HfBaLi$_{2}$S$_{4}$ [I$\bar{4}$2m, no. 121]
functional: r2SCAN+rVV10
calculated E$_{g}$: 3.24 eV

HfO$_{2}$ [P$\bar{3}$m1, no. 164]
functional: r2SCAN+rVV10
net magnetization: 0.00 Bohr magnetons per atom

Ir$_{4}$TaGe (001) [I4/mmm, no. 139]
functional: r²SCAN
γ$_{surf}$: 0.42 J/m^2

Mo$_{8}$PdCo$_{7}$Sr$_{16}$O$_{48}$ [P$\bar{1}$, no. 2]
functional: r2SCAN+U
V/N: 12.5 A^3/atom

ordered In$_{0.5}$Al$_{0.5}$P [Pna2$_{1}$, no. 33], phosphorus-site silicon ($\mathrm{Si_{P}}$)
functional: the study of a defect (r2SCAN, against HSE06's band edges)
defect formation enthalpy at mid-gap E$_{F}$ under the growth conditions most favourable to the defect: 1.19 eV

TaSr$_{2}$LiN$_{3}$F [Pbca, no. 61]
functional: HSE06
calculated E$_{g}$: 4.10 eV

Ca$_{4}$LiNaRb$_{2}$I$_{12}$ [C2/m, no. 12]
functional: r2SCAN+rVV10
ρ: 3.67 g/cc
energy relative to competing phases: 29 meV/atom
atomization energy per atom: 3.26 eV atom⁻¹

Cs$_{2}$GeCl$_{4}$ [P2$_{1}$2$_{1}$2, no. 18]
functional: r2SCAN+rVV10
ρ: 3.15 g/cc
energy relative to competing phases: 60 meV/atom
atomization energy per atom: 3.30 eV atom⁻¹

Ba$_{2}$K$_{2}$Te$_{3}$ [P2$_{1}$3, no. 198]
functional: r2SCAN+rVV10
elongation of the equilibrium crystal shape: 1
particle flatness (Wulff model): 1
percentage area of the main crystallographic form in the equilibrium habit: 38 %
area-weighted mean surface energy from the Wulff construction: 0.50 J/m^2
E$_{form}$ (5 nm NP): -1.558 eV atom⁻¹
Wulff crystal sphericity: 0.97

ZrGeSi (130) [Cmcm, no. 63]
functional: r²SCAN
γ$_{surf}$: 1.43 J/m^2

V$_{2}$NaO$_{5}$ [P$\bar{1}$, no. 2]
functional: r²SCAN
V/N: 12.9 A^3/atom
experiment: V2NaO5 (Pmmn): volume 12.25 Å³/atom (295 K, diffraction)

Au$_{2}$BaO$_{4}$ [Pnma, no. 62]
functional: r²SCAN
net magnetization: 0.00 Bohr magnetons per atom

ordered In$_{0.75}$Ga$_{0.25}$N [I$\bar{4}$2m, no. 121]
functional: evGW0 from r2SCAN
minimum direct band gap (evGW0): 0.74 eV

ZnCd$_{2}$TeSe$_{2}$ [P3m1, no. 156]
functional: r2SCAN+rVV10
net magnetization: 0.00 Bohr magnetons per atom

Ga$_{2}$Mg$_{3}$Te$_{4}$O$_{18}$ [R32, no. 155]
functional: HSE06
calculated E$_{g}$: 3.89 eV

VW [Fd-3m], (210) surface
functional: r²SCAN
γ$_{surf}$: 3.45 J/m^2